Simulation summary

Q: What does DFT (r2SCAN) give for Ta_Nb (site 2 of 4) in trigonal NbGeC2 (P3m1) (25% Ta doping)?
A: The lattice constant a is 3.302 Å, the lattice constant c is 22.27 Å, the mean distance from the doped site to its 4 nearest neighbours is 2.064 Å and the change in volume per atom is -0.076 %.

Q: What does DFT (r2SCAN) give for In_Cd in tetragonal Mg2CdZnTe4 (I-42m) (1-in-4 replacement)?
A: The lattice constant a is 6.467 Å, the lattice constant c is 25.27 Å and the change in volume per atom is 0.675 %.

Q: What does DFT (r2SCAN) give for orthorhombic Au2Cu3 (Immm)?
A: The lattice constant a is 2.772 Å, the lattice constant b is 3.431 Å, the lattice constant c is 14.77 Å, the density is 13.82 g/cm³, the mean distance to the nearest neighbour is 2.566 Å and the shortest distance between two atoms is 2.488 Å.

Q: What does DFT (r2SCAN) give for tetragonal Ti2Pd9Al (P4/mmm)?
A: The lattice constant a is 3.889 Å and the lattice constant c is 11.64 Å.

Task: estimate the DFT (r2SCAN) result for tetragonal Rh3In (I4/mmm).
Answer: lattice constant a 3.959 Å and lattice constant c 7.690 Å

Measurements on SiO2 (Cc) find a = 18.54, b = 4.99, c = 23.83 Å (X-ray diffraction, on the paper's own axes).
Task: estimate the DFT (PBEsol) result for monoclinic SiO2 (Cc).
Answer: lattice constant a 5.065 Å, lattice constant b 8.708 Å and lattice constant c 8.367 Å

Q: What does DFT (r2SCAN) give for Pb_Bi in rhombohedral Bi2Sb2Te3 (R-3m) (1-in-8 replacement)?
A: The lattice constant a is 4.369 Å, the mean distance from the doped site to its 3 nearest neighbours is 3.087 Å and the change in volume per atom is -0.730 %.

Task: estimate the DFT (r2SCAN) result for Pd_Pt (next to 11 Pt and 1 Rh) in tetragonal RhPt8 (I4/mmm) (1-in-24 replacement).
Answer: lattice constant a 8.322 Å, lattice constant c 3.925 Å, mean distance from the doped site to its 12 nearest neighbours 2.775 Å and change in volume per atom -0.129 %

Task: estimate the DFT (r2SCAN) result for Sb_S in monoclinic Cu2Al2STe3 (C2) (1-in-4 replacement).
Answer: lattice constant a 13.14 Å, lattice constant b 5.883 Å, lattice constant c 5.880 Å, mean distance from the doped site to its 4 nearest neighbours 2.558 Å and change in volume per atom 2.419 %

Task: estimate the DFT (r2SCAN) result for monoclinic AgNiO2 (C2/c).
Answer: lattice constant a 12.66 Å, lattice constant b 2.914 Å, lattice constant c 5.216 Å, density 7.238 g/cm³, mean distance to the nearest neighbour 1.933 Å and β of the conventional cell 108.8 °

Q: What does DFT (r2SCAN) give for Ge_Ga (site 4 of 4) in monoclinic Ga2S3 (Cm) (1-in-12 replacement)?
A: The lattice constant a is 16.13 Å, the lattice constant b is 3.713 Å, the lattice constant c is 8.972 Å, the mean distance from the doped site to its 4 nearest neighbours is 2.415 Å and the change in volume per atom is 1.008 %.

Task: estimate the hybrid DFT (HSE06) result for Sb_As in triclinic Cs2Al2As2O9 (P-1) (1-in-4 replacement).
Answer: lattice constant a 5.109 Å, lattice constant b 7.342 Å, lattice constant c 8.406 Å, mean distance from the doped site to its 4 nearest neighbours 1.865 Å and change in volume per atom 2.384 %

Task: estimate the DFT (r2SCAN) result for Br substituting for S (site 1 of 2) in Zn3S2Te (Cc) (1 in 12).
Answer: lattice constant a 6.961 Å, lattice constant b 12.03 Å, lattice constant c 6.931 Å, mean distance from the doped site to its 4 nearest neighbours 2.682 Å and change in volume per atom 2.676 %

Q: What does DFT (r2SCAN) give for Hg substituting for Zn in Fr2ZnSe2 (Ibam) (1 in 6)?
A: The lattice constant a is 7.614 Å, the lattice constant b is 14.76 Å, the lattice constant c is 6.826 Å, the mean distance from the doped site to its 4 nearest neighbours is 2.711 Å and the change in volume per atom is 1.607 %.

Task: estimate the DFT (r2SCAN) result for S_Se (6-fold site) in orthorhombic CsCuZrSe3 (Cmcm) (1-in-18 replacement).
Answer: lattice constant a 3.920 Å, lattice constant b 16.08 Å, lattice constant c 10.26 Å, mean distance from the doped site to its nearest neighbour 2.271 Å and change in volume per atom -0.448 %

Q: What does DFT (r2SCAN) give for Te substituting for Bi (site 1 of 2) in NaScBi2O6 (R3) (25% Te)?
A: The lattice constant a is 5.569 Å, the lattice constant c is 15.80 Å, the mean distance from the doped site to its 6 nearest neighbours is 1.954 Å and the change in volume per atom is 0.832 %.